DFT-PBE run on cubic perovskite PbSnO3 (Pm-3m), started as Pm-3m finished: V/N = 14.1 Å3/atom [measured: PbSnO3 (Fd-3m): volume 15.39 Å³/atom (diffraction)]
DFT (LDA) run on TaW2N3 (P-6m2, No. 187), (0001) plane strained biaxially by +1% finished: V/N = 10.3 Å3/atom
DFT (LDA) run on LaCd4 (I4/mmm) finished: V/N = 24.2 Å3/atom
MACE-MPA-0 (machine-learned potential) run on BaHfNi4Al6 (P6/mmm, No. 191), -2% strain applied along the [1-100] axis finished: V/N = 16.1 Å3/atom
PET-OMat-S (machine-learned potential) run on Hf2Zr5N7 (C2/m, No. 12), (010) plane strained biaxially by +2.4% finished: V/N = 12.4 Å3/atom
DFT (LDA) run on tetragonal BiFeO3, under 2 GPa pressure finished: V/N = 12.3 Å3/atom [measured: BiFeO3 (R3c) at ambient pressure: volume 12.40 Å³/atom (10 K, diffraction)]
MACE-MPA-0 (machine-learned potential) run on PdRuCo8 (P2/m, No. 10), (010) plane strained biaxially by -1% finished: V/N = 11.6 Å3/atom
DFT-PBE run on Zn6WTeN8 (Pm, No. 6), +2.4% strain applied along the [001] axis finished: V/N = 13.1 Å3/atom
optB88-vdW run on TaReSe4 (P-6m2, No. 187), under 1.5 GPa pressure finished: V/N = 21.4 Å3/atom
CHGNet 0.3.0 (machine-learned potential) run on rocksalt ZrN (Fm-3m, No. 225), under 6 GPa pressure finished: V/N = 11.9 Å3/atom [measured: ZrN (Fm-3m) at ambient pressure: volume 11.99 Å³/atom (diffraction)]
DFT-PBE run on rutile MnF2 (P42/mnm, No. 136) finished: V/N = 13.6 Å3/atom [measured: volume 13.11 Å³/atom (diffraction)]
DFT-PBE run on Hf4ZrC4O (R3m, No. 160), +1.6% strain applied along the [1-100] axis finished: V/N = 12.7 Å3/atom
DFT-PBEsol run on Ba2CaWO6 (I4/m, No. 87) finished: V/N = 14.7 Å3/atom [measured: volume 14.76 Å³/atom (diffraction)]
DFT-PBEsol run on wurtzite AlP (P63mc, No. 186) finished: V/N = 20.8 Å3/atom
MACE-MPA-0+D3(BJ) (machine-learned potential) run on Ga2TeSe (R3m, No. 160), (0001) plane strained biaxially by -1.5% finished: V/N = 26.4 Å3/atom
DFT (LDA) run on rutile SnO2 (P42/mnm, No. 136) finished: V/N = 12.2 Å3/atom [measured: volume 11.91 Å³/atom (diffraction)]
DFT-PBEsol run on HfGeCSi (P3m1, No. 156) finished: V/N = 17.7 Å3/atom
DFT (LDA) run on Ti3CuAl2 (P2/m) finished: V/N = 14.6 Å3/atom
PET-MAD-S 1.6 (machine-learned potential) run on CaNi2Ge2 (I4/mmm, No. 139) finished: V/N = 16.4 Å3/atom
GFN1-xTB (tight binding) run on Pb4SnSe4Te (R3m, No. 160), (0001) plane strained biaxially by -1.5% finished: V/N = 25.7 Å3/atom
DFT-PBEsol run on Sr3SnTi2O9 (Cmmm, No. 65) finished: V/N = 12.4 Å3/atom
DFT-PBEsol run on CoNi3Ge2Si2 (Pm, No. 6) finished: V/N = 12.3 Å3/atom
DFT-PBEsol run on Ti2TaNbAl12 (Pmmm), +1% uniaxial strain along [100] finished: V/N = 15.7 Å3/atom
PBE+D3(BJ) run on HfSeTe (P3m1) finished: V/N = 26.4 Å3/atom